Calculated properties

PET-MAD-S 1.6 (machine-learned potential) gives trigonal As3Ga2In [P3m1] a Hill-averaged shear modulus GH of 33.85 GPa, an E_VRH of 85.30 GPa, an elastic constant C11 of 107.8 GPa, an elastic constant C12 of 36.22 GPa, an elastic constant C13 of 30.22 GPa and an elastic constant C33 of 124.4 GPa.
SCAN predicts that tetragonal AuLa2O4 [I4/mmm] (remark: doubtful) has a near-Fermi-level density of states (DOS, window half-width ≈ 0.2 eV) of 0.059 states/eV per atom.
EDIP (force field) predicts that 4H-silicon carbide (under biaxial strain of +1.2% in the (0001) plane) (remark: without LO-TO splitting) has a highest optical phonon frequency at Γ of 1091 cm^-1. As measured, unstrained SiC (3-layer polytype, F-43m) has a highest zone-centre phonon of 795 cm⁻¹ (Raman).
WC predicts that Ba2ZrTiO6 [Fm-3m] (-1.5% uniaxial strain along [110]) (remark: doubtful) has a direction-averaged hole mass mh (harmonic mean) of 1.195 m_e.
DFT (PBEsol) predicts that hexagonal Ca2H3NO6 [P-62m] has a volume of 9.5 Å3/atom.
DFT (PBE) gives monoclinic Ir2NiPtSi4 [Pm] (under biaxial strain of -1.6% in the (100) plane) a lattice parameter along the a axis of 5.439 Å, a b lattice parameter of 3.463 Å, a lattice parameter c of 5.952 Å, a ρ_calc of 11.12 g/cc, an average nearest-neighbour interatomic distance of 2.381 Å and a minimum distance from Ir to its nearest neighbors of 2.371 Å.
DFT (PBEsol) predicts that monoclinic Cd2MgO6Zn3 [Cm] (under biaxial strain of +3.6% in the (100) plane) has a volume of 13.5 Å3/atom.
DFT (PBE) predicts that trigonal Cu2InO4Sc [P-3m1] (remark: doubtful) has a direction-averaged hole mass mh (harmonic mean) of 2.874 m_e.
DFT (PBEsol) gives GaAl2 [I4/mmm] (at 2.5 GPa) a lattice parameter along the a axis of 2.860 Å, a ρ_calc of 4.292 g/cc, an average nearest-neighbour interatomic distance of 2.803 Å, a minimum distance from Ga to its nearest neighbors of 2.816 Å, a maximum distance from Ga to its first-shell neighbors of 2.860 Å and a change in cell volume of -3.111 %.
PET-MAD-S 1.6 (machine-learned potential) predicts that an isolated sheet of Bi2SeTe2 (biaxial in-plane strain ε = +1.6%) (remark: without LO-TO splitting) has a highest optical phonon frequency at Γ of 162 cm^-1.
DFT (PBEsol) predicts that orthorhombic CoRu3 [Immm] has a ΔHf of 0.38 eV per atom.
DFT (PBEsol) predicts that trigonal N3NbZr2 [P-3m1] has a ρ_calc of 7.749 g/cc, an average nearest-neighbour interatomic distance of 2.237 Å, a lattice parameter along the a axis of 3.182 Å, a lattice parameter c of 7.757 Å and a mean bond length between the Zr site and its 6 nearest neighbours of 2.261 Å.
PBE+U gives rhombohedral C2NiO6Sr [R-3m] a largest single-site spin moment (m_max) of 1.820 Bohr magnetons.
PBE+D3(BJ) predicts that CdI2-type hafnium disulfide (under biaxial strain of +3% in the (0001) plane, other dimensions fixed) has a direction-averaged hole mass mh (harmonic mean) of 0.750 m_e, a strain energy of 18.07 meV atom⁻¹ and a mean in-plane stress (negative in compression) of 4.612 GPa.
GFN1-xTB (tight binding) gives trigonal ordered WS1.25Se0.75 [P3m1] (under biaxial strain of -2% in the (0001) plane) a me* of 0.78 m_e.
DFT (PBEsol) gives tetragonal BeO4Te [I-4] (under +3.6% shear between [100] and [001]) (remark: without LO-TO splitting) a highest optical phonon frequency at Γ of 811 cm^-1.
PET-MAD-S 1.6+D3(BJ) (machine-learned potential) gives hexagonal ordered GaTe0.5Se0.5 [P-6m2] (at p = 1 GPa) a volume of 26.3 Å3/atom.
r2SCAN meta-GGA predicts that monoclinic SSeSn [C2] (I212121 configuration) has a lattice parameter along the a axis of 8.511 Å, a b lattice parameter of 10.18 Å, a lattice parameter c of 5.929 Å, a ρ_calc of 4.137 g/cc and an average nearest-neighbour interatomic distance of 2.459 Å.
DFT (PBE) predicts that monoclinic tungsten trioxide [P21/c] (under biaxial strain of -0.8% in the (001) plane) has a volume of 13.6 Å3/atom. Experiment gives unstrained WO3 (P21/c) a volume of 13.22 Å³/atom (diffraction).
DFT (PBEsol) predicts that rhombohedral HfN5Ti2Zr2 [R3m] (under biaxial strain of -1.5% in the (0001) plane) (remark: doubtful) has a strain energy of 7.807 meV atom⁻¹.
r2SCAN meta-GGA gives a sheet of C an average two-dimensional elastic modulus E2D of 359.3 N/m.
r²SCAN+D3(BJ) gives monoclinic AlSe (aluminum monoselenide) [C2/m] a me* of 0.44 m_e.
PBE+D3(BJ) predicts that monoclinic HfS2Se2Sn [P2/m] (under biaxial strain of +3% in the (100) plane) has a maximum distance from Sn to its first-shell neighbors of 2.761 Å and a relative change in the (100) interplanar spacing of -2.358 %.
DFT (PBEsol) gives monoclinic CGeSi2 [Cm] (under biaxial strain of +2.4% in the (010) plane) (remark: doubtful) a lattice parameter along the a axis of 18.98 Å, a b lattice parameter of 3.299 Å, a minimum distance from C to its nearest neighbors of 1.902 Å and a relative change in the (010) interplanar spacing of -3.041 %.
DFT (PBE) gives tetragonal CoMn3 [P4/mmm] (remark: doubtful) a near-Fermi-level density of states (DOS, window half-width ≈ 0.2 eV) of 0.938 states/eV per atom, an avg. Fermi velocity vF of 2.170 10⁵ m/s, a spin polarization near the Fermi level of 69.26 % and a largest single-site spin moment (m_max) of 2.786 Bohr magnetons.
DFT (PBE) predicts that rhombohedral Bi2FeO6Ru [R3] (under biaxial strain of -1.6% in the (0001) plane) has a computed energy gap of 0.00 eV.
DFT (PBEsol) predicts that monoclinic C2Ge4Si5Sn [Cm] has a near-Fermi-level density of states (DOS, window half-width ≈ 0.4 eV) of 0.074 states/eV per atom.
HSE06@PBE predicts that HfWO5 [Pmm2] (+1% biaxial strain in the (001) plane) has a computed minimum direct band gap of 1.550 eV.
DFT-LDA predicts that Be2BiBr [P3m1] (remark: doubtful; without LO-TO splitting) has a highest optical phonon frequency at Γ of 505 cm^-1.
r2SCAN meta-GGA gives HfNbC2 [P4/mmm] an elastic constant C13 of 126.3 GPa, an elastic constant C33 of 586.3 GPa and an elastic constant C44 of 189.8 GPa.
r2SCAN meta-GGA gives an isolated sheet of SnO2 (tin dioxide) an E_vac − E_VBM of 8.75 eV.
DFT (PBEsol) predicts that trigonal magnesium antimonide has a volume of 25.8 Å3/atom. In the lab, Mg3Sb2 (P-3m1) shows a volume of 26.18 Å³/atom (diffraction).